How well do first-principles methods describe CeFeSi-type TbTiGe?

### Volume
| source | value | notes |
|---|---|---|
| PBE | 21.3 Å³/atom | calculated |
| r2SCAN | 21.16 Å³/atom | calculated |
| lab | 20.76 Å³/atom | diffraction |
| lab | 21.07 Å³/atom | diffraction |